Computed values

| Compound | Symmetry | Case | Method | Remark | Result | measured |
|---|---|---|---|---|---|---|
| (001)-oriented CrB-type nickel monoboride surface | - | 7.4 Å film | GGA-PBE | - | workfunction 5.1 eV | - |
| sillimanite (Al2SiO5) | - | neutral O vacancy (VO) (next to 1 Al and 1 Si), 32-atom cell | HSE06+D3(BJ) | - | computed widest gap in the density of states around E_F 6.020 eV; computed energy gap between occupied and unoccupied states 6.020 eV | undoped Al2SiO5 (Pnma): band gap = 9.1 eV (single crystal, XPS valence edge plus core-level electron energy loss onset) |
| ordered WS1.25Se0.75 | P1 | neutral S on the Se site (SSe) (site 3 of 3), 24-atom cell | PBE+D3(BJ) | - | average outward displacement of the defect's nearest neighbors -0.024 angstrom; maximum displacement of a host atom from its unrelaxed position 0.025 angstrom | - |
| PtGe2 (platinum digermanide) | Pnnm | (010) face, 15.7 Å film | GGA-PBE | - | workfunction 4.5 eV | - |
| neodymium lanthanum telluride (NdLaTe6) | Amm2 | atomically thin sheet, 2 layers | PBE+D3(BJ) | - | average nearest-neighbor distance ⟨d_NN⟩ 3.151 angstrom; thickness between the outermost atoms 22.20 angstrom; average interlayer spacing 12.88 angstrom | - |
| Al3GaTe2SeS | - | sheet | revPBE+D3 | doubtful | E_vac − E_VBM 4.7 eV | - |
| NbC (columbium carbide) | P63/mmc | (10-10) face, 10.8 Å film | r²SCAN | - | density of states N(E) averaged over approximately E_F ± 0.2 eV 0.449 states/eV per atom | - |
| Hf3Ru3As2P | P3 | substitutional Si on the As site (SiAs) (next to 3 Hf and 6 Ru), 1 in 6 | GGA-PBEsol | - | lattice constant a 6.461 angstrom; unit cell dimension c 3.829 angstrom; mean dopant–neighbour distance over the 9 closest atoms 2.545 angstrom; ΔV_atom/V_atom -0.538 % | - |
| TiH (titanium monohydride) | Fm-3m | substitutional Fe on the Ti site (FeTi), 1 in 16 | GGA-PBEsol | - | density of states N(E) averaged over approximately E_F ± 0.4 eV 0.794 states/eV per atom; spin polarization near the Fermi level -3.28 %; total spin moment per cell 0.527 μ_B; maximum site-projected spin moment 1.528 μ_B | - |
| Hf2PS2Cl | Pm | atomically thin sheet, 1 layer | optB86b-vdW | - | computed minimum direct band gap 0.333 eV | - |
| CuTe2Cl | P21/c | - | SevenNet-l3i5+D3(BJ) (machine-learned potential) | - | volume per atom 26 Å³/atom | volume = 27.39 Å³/atom (diffraction) |
| HfSiC2 | P3m1 | - | SevenNet-0 (machine-learned potential) | - | shear modulus (VRH average) 69.45 GPa; Young's modulus E in the Hill approximation 186.3 GPa; elastic modulus C11 315.7 GPa; elastic modulus C12 145.9 GPa; elastic modulus C13 141.9 GPa; elastic modulus C33 277.4 GPa | - |
| Y3In2Al2GaN8 | Cm | - | GGA-PBEsol | - | ΔE_f -0.8 eV atom⁻¹ | - |
| orthorhombic GeS | Pnma | sheet, 1 layer | HSE | - | conduction band minimum below the vacuum level 3.0 eV | GeS (Pnma): electron affinity = 4.11 eV (photoemission ionisation energy minus band gap) |
| ordered Mg0.5Cd0.5O | P4/mmm | - | PBE+D3(BJ) | - | shear modulus (VRH average) 71.45 GPa; Young's modulus E in the Hill approximation 182.4 GPa; mixing energy relative to CdO and MgO in the Fm-3m structure 139.9 meV per atom; Poisson's ratio (Voigt–Reuss–Hill average) 0.276; polycrystalline P-wave velocity 6.242 km/s; isotropic aggregate V_S 3.471 km/s | - |
| CdI2-type hafnium(IV) selenide | - | atomically thin sheet, 2 layers | PBE+D3(BJ) | - | E_vac − E_VBM 5.4 eV | - |
| CoNi3Si8 | Cmmm | neutral Ni vacancy (site 2 of 2), 24-atom cell | GGA-PBE | - | density of states N(E) averaged over approximately E_F ± 0.4 eV 0.272 states/eV per atom | - |
| ordered PbSe0.5Te0.5 | R-3m | neutral Te self-interstitial (Te_i), 28-atom cell | GGA-PBEsol | - | maximum displacement of a host atom from its unrelaxed position 1.525 angstrom | - |
| CoC2N2S2 | C2/m | neutral S vacancy (VS), 28-atom cell | GGA-PBE | - | total spin moment per cell 4.001 μ_B; maximum site-projected spin moment 0.879 μ_B | - |
| MoVS3Te | P3m1 | neutral Te on the S site (Te_S) (site 3 of 3), 24-atom cell | revTPSS | - | density of states N(E) averaged over approximately E_F ± 0.4 eV 0.355 states/eV per atom; spin polarization near the Fermi level -25.57 %; total spin moment per cell 2.776 μ_B; maximum site-projected spin moment 0.826 μ_B | - |
| ordered AlP0.25As0.75 | Cm | - | GGA-PBEsol | - | computed minimum direct band gap 1.687 eV | - |
| Bi2InSbS2Te4 | Pm | - | r²SCAN+D4 | - | computed band gap 0.6 eV | - |
| (11-20)-oriented ordered Mo0.5W0.5N surface | P-6m2 | 4.3 Å film | r²SCAN | - | surface energy per unit area 2.2 J m-2 | - |
| NiSi2 | Fm-3m | (111) surface, 9.4 Å film | r²SCAN | doubtful: it includes the strain energy of another functional's geometry | surface energy per unit area 1.1 J m-2 | - |